1. phenacite-type Ge3N4: DFT-PBEsol (remark: doubtful: it includes the strain energy of another functional's geometry) E_f -0.1 eV/atom [lab value: Ge3N4 (phase not stated): formation enthalpy -61.9 kJ/mol (298 K)]
2. TaMoSe4 in Cm, sheet, 1 layer: DFT (LDA) near-Fermi-level density of states (DOS, window half-width ≈ 0.2 eV) 0.615 states/eV per atom
3. InAl4N5 in R3m: DFT-PBEsol calculated widest DOS gap near the Fermi level E_F 1.316 eV, calculated E_LUMO − E_HOMO 1.316 eV [lab value: Al0.8In0.2N (alloy, P63mc): band gap 4.24 eV (film, along c, 300 K, spectroscopic ellipsometry)]
4. tetragonal SnGaPt6 in P4/mmm, No. 123: DFT-PBE near-Fermi-level density of states (DOS, window half-width ≈ 0.4 eV) 0.451 states/eV per atom